Nb2PtSe6 [C2/m] was studied in DFT (LDA), where its DOS within ~0.2 eV of EF equals 0.549 states/eV per atom.
Within r²SCAN+SOC, Mo8Nb2Ta [C2/m] ((001) plane strained biaxially by +1%) is found to have a theoretical VBM–CBM gap of 0.00 eV.
Within DFT-PBEsol, BiMnCa2O6 [C2/m] (-1.6% strain applied along the [010] axis) is found to have an atomic volume of 12.2 A^3/atom.
Within DFT-PBEsol, Sr2Ti2Sb2OF2 [I4/mmm] (+1.5% biaxial strain in the (001) plane) (remark: without LO-TO splitting) is found to have a highest phonon wavenumber at q = 0 (without LO–TO splitting) of 442 cm-1.
Within PBEsol+SOC, U2N2S [P-3m1] is found to have a DOS within ~0.2 eV of EF of 1.575 states/eV per atom, a maximum local spin moment of 0.865 Bohr magnetons and a maximum on-site orbital magnetic moment (absolute value) of 1.440 Bohr magnetons. As measured, it has an ordered moment of 1.4 μB (for U, at 4 K, by neutron diffraction).
Within DFT-r2SCAN, Cu3Zn4 [I4/mmm] (+3% strain applied along the [110] axis) (remark: doubtful) is found to have an E(ε) − E(0) of 5.978 meV atom⁻¹.
Within DFT-PBEsol, Cr3AlN2 [P63/mmc] is found to have a bulk elastic modulus of 220 GPa.
CdGeO3 [R-3c] was studied in DFT-PBEsol, where its atomic volume equals 10.4 A^3/atom. As measured, CdGeO3 (C2/c) has a volume of 13.41 Å³/atom (diffraction).
Within DFT-r2SCAN, NbLi7O6 [R3] ((11-20) plane strained biaxially by +1%) is found to have a hole effective mass mh* harmonically averaged over directions of 1.285 m_0, an E(ε) − E(0) of 0.882 meV atom⁻¹ and a mean in-plane normal stress in the tension-positive convention of 1.974 GPa.
Within vdW-DF-cx, inverse perovskite InSc3N (+0.5% strain applied along the [001] axis) is found to have a theoretical VBM–CBM gap of 0.00 eV.
Within r²SCAN+SOC, SnCoMnZr [F-43m] (remark: doubtful: the gap is so narrow that the bands may be crossed or inverted) is found to have a theoretical smallest direct gap of 0.381 eV.
Within DFT-HSE06, RhNi7 [Fm-3m] is found to have a DOS within ~0.2 eV of EF of 0.368 states/eV per atom, a DOS spin polarization near EF of -26.81 % and a maximum local spin moment of 1.153 Bohr magnetons.
GaIn5As3Sb3 [Pmm2] ((100) plane strained biaxially by +0.75%) was studied in DFT-PBEsol (remark: doubtful), where its extinction coefficient k at 589 nm equals 1.657.
Pu4LuCo3 [I4/mcm] was studied in DFT-PBEsol (remark: doubtful), where its DOS within ~0.4 eV of EF equals 2.681 states/eV per atom, its DOS spin polarization near EF equals 69.54 % and its maximum local spin moment equals 4.480 Bohr magnetons.
Ne [Im-3m] was studied in DFT (LDA) (remark: doubtful), where its hole effective mass mh* harmonically averaged over directions equals 3.602 m_0.
W2CoAl3 [R-3m] (-1.5% biaxial strain in the (0001) plane) was studied in PET-OMAD-S (machine-learned potential), where its E(ε) − E(0) equals 7.748 meV atom⁻¹ and its mean in-plane normal stress in the tension-positive convention equals -6.297 GPa.